DFT results

Cs2GeTe2 (Ibam) was studied in PBEsol, where its volume equals 44.8 Å³ per atom.

Within PET-OMat-S+D3(BJ) (machine-learned potential), C6H6F8O6 (C2/c) (pressure: 2 GPa) (remark: doubtful: it relaxed to a cell whose proportions differ from the given one's by over 8%) is found to have a volume of 9.5 Å³ per atom. Measurements on C6H6F8O6 (C2/c) at ambient pressure find a volume of 11.06 Å³/atom (293 K, diffraction).

La2Pd4GaAl3 intermetallic (P-4m2) was studied in r2SCAN, where its volume equals 19.7 Å³ per atom.

Within r2SCAN, Cs3NbO4 (cesium niobium oxide) (Imm2) ((001) biaxial strain, ε = +0.75%) is found to have a volume of 26.5 Å³ per atom.

Within PET-OMat-S (machine-learned potential), Ru4CoNi3 (Imm2) (at 5 GPa) is found to have a volume of 12.2 Å³ per atom.

GaMgN3Si (Cc) ((001) biaxial strain, ε = +1%) was studied in HSE06, where its volume equals 11.0 Å³ per atom.

Within r2SCAN, Ti2ZrRuN4 (titanium zirconium ruthenium nitride) (P-6m2) is found to have a volume of 10.5 Å³ per atom.

silver(II) fluoride (AgF2) (Immm) ((010) biaxial strain, ε = +3%) was studied in vdW-DF-cx, where its volume equals 14.2 Å³ per atom. As measured, unstrained AgF2 (Pbca) has a volume of 13.59 Å³/atom (diffraction).